Simulation summary

## tetragonal Sc2PdRh (P4/mmm, #123)
WC results
DOS within ~0.2 eV of EF: 0.575 states/eV per atom
Fermi velocity averaged over the Fermi surface: 5.186 10⁵ m/s

## trigonal BaSrCd2Zn2 (P-3m1, #164)
DFT (r2SCAN) results
volume: 29.3 Å³ per atom

## NiAs-type magnesium telluride (P63/mmc, #194), -1.5% biaxial strain in the (11-20) plane
AM05 results
minimum optical phonon frequency ω_min at the Γ point (imaginary modes negative): 97.18 1/cm
mean electronic dielectric constant ε∞: 9.034
mean long-wavelength refractive index: 3.006

## CuHfN2 (P3m1)
DFT (r2SCAN) results
DOS within ~0.2 eV of EF: 0.877 states/eV per atom
Fermi velocity averaged over the Fermi surface: 2.504 10⁵ m/s

## tetragonal InGa2P2As (I-4m2, #119), +3.6% biaxial strain in the (001) plane
SCAN0 results
calculated lowest direct bandgap: 1.794 eV

## hexagonal Ti4C2PS (P-6m2, #187)
DFT (r2SCAN) results
intrinsic resistivity at 300 K: 25.8 μΩ-cm

## cubic Hf2MoPt (Fm-3m, #225)
SevenNet-l3i5 (machine-learned potential) results
volume: 18.1 Å³ per atom

## In2LuAlSe6 (R3)
MACE-MPA-0+D3(BJ) (machine-learned potential) results
volume: 24.1 Å³ per atom

## trigonal In3NAsSb (P3m1, #156)
hybrid DFT (HSE06) results
remark: doubtful: it includes the strain energy of another functional's geometry
formation enthalpy: 0.14 eV per atom

## orthorhombic Ba3CaSe4 (Cmmm, #65)
DFT (r2SCAN) results
formation enthalpy: -2.33 eV per atom

## tetragonal aluminium selenide (I41md, #109)
hybrid DFT (HSE06) results
volume: 27.9 Å³ per atom
observed: Al2Se3 (Cc): volume 24.63 Å³/atom (diffraction)

## Ag2CuPSe4 (I-4)
GAM results
volume: 25.7 Å³ per atom